| Compound | Symmetry | Method | Bulk modulus B_0 [GPa] | experiment |
|---|---|---|---|---|
| IrErSi | Pnma | r²SCAN | 162 | - |
| AlAgGeSe4 | I-4 | r²SCAN | 36 | - |
| ZnPt6Sb | Fm-3m | GGA-PBEsol | 234 | - |
| Ir2Fe3 | C2/m | r²SCAN | 223 | - |
| Ti2CO | I41/amd | r²SCAN | 239 | - |
| Eu | Cmme | r²SCAN | 15 | Eu (Im-3m): bulk modulus 8.3 GPa |
| BeZn3O4 | I-42m | r²SCAN | 166 | - |
| rhombohedral antimony triselenide | R-3m | r2SCAN+D4 | 33 | Sb2Se3 (Pnma): bulk modulus 32.7 GPa (powder, pressure-volume equation of state) |
| OsReTi2 | Fm-3m | r2SCAN+rVV10 | 259 | - |
| AlY2Te | R-3m | r²SCAN | 58 | - |
| Sr4Ca3Co4SnP8O32 | P1 | r2SCAN+U | 81 | - |
| HgBaO2 | R-3m | r²SCAN | 52 | - |
| InScS2 | P6_3/mmc | r²SCAN | 52 | - |
| Sr8P5F | P1 | r2SCAN+rVV10 | 35 | - |
| NiFe | Fd-3m | r²SCAN | 190 | - |
| Tl2HgSnTe4 | I-42m | r2SCAN+rVV10 | 27 | - |
| TiCr7O12 | P1 | r²SCAN | 229 | - |
| Al8Co2Fe | Immm | r²SCAN | 130 | - |
| Fe3MnP2 | Pm | r²SCAN | 153 | - |
| rubidium dititanate | C2/m | r2SCAN+U | 66 | - |
| alpha-PbO2-type SnO2 | Pbcn | r2SCAN+rVV10 | 204 | bulk modulus 208 GPa (powder, X-ray diffraction in a diamond anvil cell) |
| Be2Ni3Fe | P4/mmm | r²SCAN | 195 | - |
| In2Ni21P6 | Fm-3m | r²SCAN | 203 | - |
| Cr2YSi2C | P4/mmm | r²SCAN | 154 | - |